DFT results

TaTiRu3Co3 [#99] | DFT-PBEsol | V/N: 12.7 Å³/atom
MoHfS4 [#187] | r2SCAN+D3(BJ) | C33: 46.69 GPa | C44: 9.08 GPa | ν_H: 0.274
Janus SnSSe [#156] | PBE+D3(BJ) | electron effective mass: 0.32 m_e
ordered W0.5Mo0.5IrCo2 [#38] | PW91 (remark: doubtful: it includes the strain energy of another functional's geometry) | formation enthalpy: -0.15 eV per atom
ordered MgS0.25Te0.75 [#115] | PBEsol+D3(BJ) | calculated bandgap energy: 1.98 eV
AlB2N3 [#9] | DFT (r2SCAN) | unit cell dimension a: 4.604 angstrom | unit cell dimension b: 8.000 angstrom | lattice parameter c: 5.982 angstrom | ρ_calc: 2.811 g/cm3 | average nearest-neighbor distance ⟨d_NN⟩: 1.514 angstrom | lattice parameter β (conventional cell): 103.6 deg
Pb2CuTeO6 [#87], +2% (001) biaxial strain | DFT (r2SCAN) | magnetization M: 0.10 Bohr magnetons per atom
ordered Ge0.5Si0.5O2 [#187], pressure: 4 GPa | rigid-ion Morse (force field) | V/N: 18.3 Å³/atom
GaBP2 [#187] | rVV10 | G_H: 23.82 GPa | VRH Young's modulus: 61.59 GPa | C11: 228.6 GPa | C12: 113.9 GPa | C13: 1.54 GPa
Sr3BAsO3 [#194], constrained to the Ba3BAsO3 lattice | DFT-PBE | electron effective mass: 0.22 m_e
Ba2HfRuO6 [#123], +1.6% (001) biaxial strain | WC (remark: not the ground state) | DOS near E_F (about ±0.2 eV): 0.373 states/eV per atom | spin polarization around the Fermi energy: -18.48 % | largest single-site spin moment (m_max): 1.138 μ_B
α-PbO2-type GeO2 [Pbcn] | HSEsol | calculated bandgap energy: 3.75 eV [measured: GeO2 (rutile, P42/mnm): band gap = 4.68 eV (10 K, optical absorption)]